{"compound": "rock-salt SrO", "space_group": "Fm-3m", "system": "Bi substituting for Sr, 1 in 16", "method": "DFT (r2SCAN)", "remark": "doubtful", "total spin moment ms of the cell [Bohr magnetons]": 0.147, "highest spin moment of any atom [Bohr magnetons]": 0.005}
{"compound": "NbCrP", "space_group": "P31m, #157", "method": "PBEsol+DMFT", "largest local d moment surviving at long times in the paramagnet [Bohr magnetons]": 0.506, "max. instantaneous d moment [Bohr magnetons]": 2.011}
{"compound": "zinc-blende CdSe", "space_group": "F-43m", "system": "Bi substituting for Cd, 1 in 16", "method": "DFT (r2SCAN)", "ΔE_sub [eV]": 2.49}
{"compound": "Cu2HgSnS4", "space_group": "I-42m, #121", "method": "hybrid DFT (HSE06)", "theoretical widest DOS gap near the Fermi level EF [eV]": 0.849, "theoretical energy of the lowest unoccupied state relative to the highest occupied state [eV]": 0.849, "experiment": "band gap = 0.9 eV (powder, diffuse reflectance)"}
{"compound": "(010)-oriented Ca2LaIr surface", "space_group": "Pnma, #62", "system": "film 14.4 angstroms in thickness", "method": "hybrid DFT (HSE06)", "vacuum work function [eV]": 2.58}
{"compound": "(010)-oriented Ag6ZnGa5 surface", "space_group": "C2/m, #12", "system": "film 8.7 angstroms in thickness", "method": "DFT (LDA)", "remark": "doubtful: it includes the strain energy of another functional's geometry", "surface energy per unit area [J m-2]": 0.93}
{"compound": "(110)-oriented PbSbO2I surface", "space_group": "P21/m, #11", "system": "film 11.0 angstroms in thickness", "method": "PBEsol+D3(BJ)", "remark": "doubtful: it includes the strain energy of another functional's geometry", "surface energy per unit area [J m-2]": 0.65}
{"compound": "NiCu3", "system": "(001)-oriented film, t_film ≈ 13 Å, surface ∥ parent {10-10}_hex", "method": "HSEsol", "theoretical bandgap [eV]": 0.00}
{"compound": "EuPtGe", "space_group": "P213", "system": "(001) surface, 9.7 Å film", "method": "hybrid DFT (HSE06)", "magnetic moment [μB per atom]": 2.36}
{"compound": "InB2P2As", "space_group": "P3m1, #156", "system": "Se at the As position (SeAs), 1 in every 4 substituted", "method": "DFT (LDA)", "remark": "doubtful: it includes the strain energy of another functional's geometry", "ΔE_sub [eV]": 1.08}
{"compound": "(100)-oriented Zr6PtPd surface", "space_group": "I4/mmm, #139", "system": "film 9.3 angstroms in thickness", "method": "DFT-PBEsol", "surface energy per unit area [J m-2]": 1.77}
{"compound": "Si10C9Br", "space_group": "Cm, #8", "system": "far configuration", "method": "hybrid DFT (HSE06)", "remark": "doubtful: it includes the strain energy of another functional's geometry", "binding energy Eb of the defect pair (negative for attraction) [eV]": -0.455}
{"compound": "RaMgSbH", "space_group": "P3m1, #156", "method": "DFT-PBEsol", "volume [Å^3/atom]": 26.1}
{"compound": "(11-20)-oriented nickel monotelluride surface", "space_group": "R3m, #160", "system": "film 5.2 angstroms in thickness", "method": "r2SCAN+rVV10+SOC", "N(E) within ~0.2 eV of EF [states/eV per atom]": 0.684}
{"compound": "Ba2Au2Al6Si3", "space_group": "I4mm, #107", "method": "r2SCAN+SOC", "N(E) within ~0.4 eV of EF [states/eV per atom]": 0.297}
{"compound": "(100)-oriented CaPd2Zn2 surface", "space_group": "I4/mmm, #139", "system": "film 8.2 angstroms in thickness", "method": "DFT (r2SCAN)", "surface energy per unit area [J m-2]": 1.11}
{"compound": "LaVOSe2", "space_group": "C2/m, #12", "system": "Mn at the vanadium position (Mn_V) (12-fold site), 1 in every 6 substituted", "method": "PBEsol+DMFT", "largest local d moment surviving at long times in the paramagnet [Bohr magnetons]": 4.385, "max. instantaneous d moment [Bohr magnetons]": 4.450}
{"compound": "KNa2CrO4", "space_group": "I-42m", "system": "(100) surface, 11.5 Å film", "method": "PET-OMat-S (machine-learned potential)", "surface energy per unit area [J m-2]": 0.41}
{"compound": "CoSi4", "space_group": "I4/mmm", "system": "Ni substituting for Co, 1 in 5", "method": "DFT (r2SCAN)", "ΔE_sub [eV]": 0.62}
{"compound": "Fe2Co3Pt", "space_group": "P-3m1", "system": "neutral Fe-on-Co antisite (11-fold site), 36-atom cell", "method": "DFT (r2SCAN)", "mean outward NN displacement Δr around the defect [Å]": 0.007, "greatest distance moved by any host atom [Å]": 0.043}
{"compound": "Pt2Se3", "space_group": "C2/m", "system": "neutral Se interstitial, 30-atom cell, Se-rich", "method": "rev-vdW-DF2", "formation energy E_f [eV]": 2.38}
{"compound": "Y3In3TiS8", "space_group": "R-3m, #166", "system": "neutral antisite Ti on the In sublattice (TiIn), 30-atom host supercell, chemical potentials taken from the elemental phases", "method": "r2SCAN+rVV10", "formation energy E_f [eV]": -0.22}
{"compound": "WReS2Te2", "space_group": "Cm", "method": "r2SCAN+D3(BJ)", "volume [Å^3/atom]": 21.6}
{"compound": "YbPt3", "space_group": "Pm-3m, #221", "method": "DFT-PBEsol", "N(E) within ~0.4 eV of EF [states/eV per atom]": 4.464, "G_Hill [GPa]": 77.55, "Young's modulus (Voigt–Reuss–Hill average) [GPa]": 205.2, "C11 [GPa]": 270.5, "C12 [GPa]": 154.9, "C44 [GPa]": 94.42}